MgSnO3 (P21/m) by GW (G0W0 from HSE06) → computed band gap 5.0 eV; vs measured: MgSnO3 (phase not stated): optical gap 3.38 eV (film, direct allowed, spray-deposited from 1:1 Mg:Sn solution, annealed at 500 C, Tauc plot)
nickel monoboride (NiB) (#63) by DFT-PBEsol → phonon-limited resistivity at 300 K 10 μΩ cm; vs measured: resistivity 50 μΩ cm (295 K)
BaZrO3 (I4/mcm) by HSE06+BSE → refractive index at 589 nm with excitons 2.238
vanadium(IV) selenide (VSe2) (#166) by r2SCAN+D3(BJ) → lowest optical phonon at the zone centre (negative if imaginary) 127.1 cm⁻¹
CsCP (#160) by DFT-r2SCAN → static dielectric constant 5
Al2In3P2Sb3 (#160), +1.5% isotropic strain within the (0001) plane by r2SCAN+D3(BJ)-ATM+SOC → computed band gap 0.0 eV
CdMg4Se5 (#160) by PET-MAD-S 1.6 (machine-learned potential) → volume 27 Å³/atom
TiSnO3 (#11), -1.2% isotropic strain within the (010) plane by rVV10 (remark: without LO-TO splitting) → highest zone-center phonon frequency 754 cm-1; vs measured: unstrained TiSnO3 (R-3): highest zone-centre phonon 706 cm⁻¹ (powder, 300 K, Raman)
YCaAgF6 (#143) by DFT-HSE06 (remark: doubtful) → hole mass (harmonic mean over directions) 6.282 m_e
Cd3Zn5S8 (P3m1) by r2SCAN+D3(BJ)+SOC (remark: doubtful: it includes the strain energy of another functional's geometry) → formation energy -0.9 eV/atom
Pb3SnSeS3 (Cm) by DFT-r2SCAN → highest zone-centre vibration of the computed cell 217.2 cm⁻¹, energy of mixing from Pb3SnS4 and Pb3SnSe4 in the C2/m structure 3.879 meV/atom
Cu4Pd (#87), uniaxial [001] strain of +1.5% by MACE-MPA-0 (machine-learned potential) (remark: without LO-TO splitting) → highest zone-center phonon frequency 206 cm-1
Al2Zn3O6 (#160) by PET-OMat-S (machine-learned potential) → volume 11 Å³/atom
Bi3AuCo (#11) by DFT-PBEsol (remark: without LO-TO splitting) → highest zone-center phonon frequency 239 cm-1
aluminum monophosphide (AlP) (#187) by GFN1-xTB (tight binding) → volume 18 Å³/atom
PtRhMnSc (#216) by r2SCAN+SOC → computed band gap 0.0 eV
Hf2GeN (#194) by PET-OMat-S (machine-learned potential) (remark: without LO-TO splitting) → highest zone-center phonon frequency 510 cm-1
rock-salt baria, 8 GPa by DFT (LDA) → volume 19 Å³/atom
Al4CdZn3As4O4 (#1) by r2SCAN+rVV10 → volume 17 Å³/atom
InCdTi10 (#12), uniaxial [100] strain of -3% by optPBE-vdW → volume 18 Å³/atom
Ag4Sr3BaSb4 (#12) by DFT-r2SCAN → computed smallest direct gap 0.451 eV
Pt4SiGe3 (#25), with the lattice vectors of Sn4SiGe3 by SevenNet-l3i5 (machine-learned potential) (remark: without LO-TO splitting) → highest zone-center phonon frequency 242 cm-1
SnCuNi2 (#139), +1% isotropic strain within the (001) plane by r2SCAN+rVV10 → density of states within about 0.2 eV of the Fermi level 0.562 states/eV per atom, mean Fermi velocity 5.304 10⁵ m/s, energy relative to the unstrained cell 0.815 meV/atom, mean in-plane stress, positive in tension 0.507 GPa
Co3CdO4 (#166) by DFT-PBEsol (remark: not the ground state) → formation energy -0.6 eV/atom